Simulation summary

Formula, Space group, System, Theory, Remark, Result, experimental value
ST12 Ge, -, -, DFT (r2SCAN), -, volume 20.9 Å³ per atom, volume = 20.45 Å³/atom (diffraction)
PdO2, "P-3m1, no. 164", -, hybrid DFT (HSE06), -, calculated band gap 2.46 eV, -
HfGeS3, "Pnma, no. 62", -, vdW-DF-cx, -, energy of formation -1.11 eV per atom, -
Sn2Sr6NF, "Fm-3m, no. 225", (111)-oriented surface, r2SCAN+rVV10, may be polar, surface energy 0.80 J/m², -
Al2MoTi, "Pmmm, no. 47", -, DFT (r2SCAN), -, volume 15.3 Å³ per atom, -
InScBa3N4, "Pnna, no. 52", -, DFT (r2SCAN), -, density 5.69 g/cm³; energy above competing phases 127 meV/atom, -
Fe12V2Ta3Y, "I-4m2, no. 119", -, DFT (r2SCAN), -, bulk modulus 141 GPa, -
Ta6IrAu, Pm-3, (312) surface, DFT (r2SCAN), -, surface energy 2.86 J/m², -
GeO2, "Pnma, no. 62", -, a fit to the RPA's screening (on r2SCAN's bands), -, inverse range of the screening 1.40 Å⁻¹, -
Co3MnB4, "Pm, no. 6", -, DFT (r2SCAN), -, shear modulus 143 GPa; Young's modulus 363 GPa, -
Cu3W, "P-3, no. 147", -, DFT (r2SCAN), -, net moment 0.00 μB per atom, -
TcSrO3, "Pnma, no. 62", -, hybrid DFT (HSE06), -, calculated least direct gap 2.71 eV, -